DFT results

1. La2Zr2O5Te2 (I4/mmm), (101) facet, 12.2 Å thin film: DFT-HSE06 electron affinity χ 1.98 eV
2. NbRu5NiAl5 (I-4m2), N_i[0] center, relative to the pure elements, supercell of 24 atoms: DFT-PBEsol formation energy 1.20 eV
3. Ti6Bi2P (P-62m): HSEsol+SOC average DOS within approximately ±0.2 eV of the Fermi level 0.555 states/eV per atom
4. TiCrAl4Ga2 (P4/mmm): DFT-r2SCAN calculated bandgap 0.00 eV
5. RaSr2S3 (P-3m1): DFT-HSE06 mean atomic volume 30.1 Å³/atom
6. Ru2RhCo3 (P3m1), (11-20) facet, 5.2 Å thin film: DFT-PBEsol calculated bandgap 0.00 eV
7. Ta6Mo (R-3): DFT-PBEsol mean atomic volume 17.3 Å³/atom
8. Ag5In3 (P3m1), Pt_Ag center (site 3 of 5), substitution level 1/20: r2SCAN+rVV10 (remark: doubtful: it includes the strain energy of another functional's geometry) substitutional energy 0.09 eV
9. TiSn3SSe7 (Pm), As_Se center (site 3 of 7), substitution level 1/14: rVV10 (remark: doubtful: it relaxed to a cell whose proportions differ from the given one's by over 8%) average DOS within approximately ±0.4 eV of the Fermi level 0.439 states/eV per atom
10. ScPd2Pb (Fm-3m), neutral Sc vacancy, 32-atom cell: DFT-PBEsol average DOS within approximately ±0.4 eV of the Fermi level 0.514 states/eV per atom
11. Ga2Al2AsSb3 (C2), P_As center, substitution level 1/4: DFT-r2SCAN unit-cell parameter a 13.43 Å, b lattice parameter 6.027 Å, unit-cell edge length c 6.027 Å, mean dopant–neighbour distance over the 4 closest atoms 2.418 Å, atomic volume change ΔΩ/Ω0 -0.718 %
12. CuInS2 (copper indium sulfide) (Pna21): r2SCAN+D3(BJ) mean atomic volume 20.9 Å³/atom; vs lab value: CuInS2 (I-42d): volume = 21.20 Å³/atom (diffraction)